First-principles data

PBE+D3(BJ) predicts that TaMoS4 (space group P-6m2) has a bulk modulus of 61 GPa.

PBE gives cubic potassium trichlorocadmate (KCdCl3) (space group Pm-3m, #221) a bulk modulus of 31 GPa.

PET-OMat-S (machine-learned potential) gives monoclinic AlGa4InN6 (space group Cm, #8) a bulk modulus of 160 GPa.

PET-OMAD-S (machine-learned potential) predicts that rhombohedral CaClNSr (space group R3m, #160) has a bulk modulus of 55 GPa.

PET-OMat-S (machine-learned potential) predicts that MgGeN2 (space group P3m1) has a bulk modulus of 126 GPa.

MACE-MPA-0 (machine-learned potential) predicts that orthorhombic Co7Fe (space group Fmmm, #69) has a bulk modulus of 178 GPa.

Experimentally, LiBr (Fm-3m) has a bulk modulus of 23.8 GPa (rocksalt, 293 K). PBEsol predicts that B1 lithium bromide has a bulk modulus of 29 GPa.

Experimentally, CdO (Fm-3m) has a bulk modulus of 150 GPa (powder, high-pressure X-ray diffraction). r2SCAN gives zinc-blende cadmium monoxide a bulk modulus of 108 GPa.

MACE-MPA-0 (machine-learned potential) gives rhombohedral caesium germanium chloride (CsGeCl3) (space group R3m, #160) a bulk modulus of 9 GPa.

When AgGaSe2 (I-42d) is measured, the bulk modulus is 54.8 GPa (chalcopyrite). PBEsol gives chalcopyrite silver gallium diselenide (space group I-42d, #122) a bulk modulus of 61 GPa.

PET-OMat-S (machine-learned potential) gives ScIn3O6 (space group R3) a bulk modulus of 154 GPa.

As measured, SnTe (Fm-3m) has a bulk modulus of 42 GPa (NaCl type, mean cation polyhedral modulus, equals crystal's by symmetry). PBEsol predicts that cubic tin monotelluride has a bulk modulus of 47 GPa.

SevenNet-l3i5 (machine-learned potential) gives rhombohedral CoCu2Ni2 (space group R3m, #160) a bulk modulus of 203 GPa.

rigid-ion Morse (force field) gives monoclinic ordered Sn0.25Si0.75O2 (space group C2, #5) a bulk modulus of 10 GPa.

revPBE gives AgCd (space group P-6m2) a bulk modulus of 69 GPa.

Experiment gives NbN (hexagonal epsilon-NbN, P63/mmc) a bulk modulus of 373.3 GPa (ceramic, 300 K, ultrasonic interferometry). MACE-MPA-0 (machine-learned potential) predicts that WC-type niobium(III) nitride (space group P-6m2, #187) has a bulk modulus of 408 GPa.

Measurements on AlAs (F-43m) find a bulk modulus of 74 GPa (X-ray diffraction in a diamond anvil cell). PET-OMAD-S (machine-learned potential) predicts that wurtzite AlAs (space group P63mc) has a bulk modulus of 70 GPa.

PET-OMat-S+D3(BJ) (machine-learned potential) predicts that trigonal PtS4Sn (space group P3m1, #156) has a bulk modulus of 45 GPa.

PET-OMAD-S (machine-learned potential) predicts that Cd2Mg3S3Se2 (space group R3m) has a bulk modulus of 53 GPa.

LDA gives MgZnSe2 (space group R3m) a bulk modulus of 63 GPa.

r2SCAN+D4 gives monoclinic Cd2MgS4Zn (space group Pm, #6) a bulk modulus of 65 GPa.

r2SCAN predicts that A15 SiTa3 has a bulk modulus of 208 GPa.

PBEsol gives HgZnSe2 (space group P3m1) a bulk modulus of 56 GPa.

PET-OMat-S (machine-learned potential) predicts that trigonal As2Ga2InSb (space group P3m1, #156) has a bulk modulus of 49 GPa.

SevenNet-0 (machine-learned potential) gives tetragonal AlN2Y (space group P4/mmm, #123) a bulk modulus of 197 GPa.

MACE-MPA-0 (machine-learned potential) predicts that cubic AgPb3 (space group Pm-3m, #221) has a bulk modulus of 41 GPa.

PET-MAD-S 1.6 (machine-learned potential) predicts that trigonal AlAsGa2P2 (space group P3m1, #156) has a bulk modulus of 74 GPa.

PET-OMat-S (machine-learned potential) gives Ru5Ni3 (space group Pmm2) a bulk modulus of 256 GPa.

PET-OMAD-S (machine-learned potential) predicts that rhombohedral ordered Sn0.5Ge0.25Si0.25 (space group R3m, #160) has a bulk modulus of 53 GPa.

PET-OMat-S (machine-learned potential) predicts that cubic ordered In0.75Ga0.25Bi (space group P-43m, #215) has a bulk modulus of 31 GPa.

PBE predicts that cubic C4HfTa3 (space group Pm-3m, #221) (using the Ta3NbC4 cell parameters) has a bulk modulus of 334 GPa.

MACE-MPA-0 (machine-learned potential) gives monoclinic HfNNbO3 (space group P2_1, #4) a bulk modulus of 171 GPa.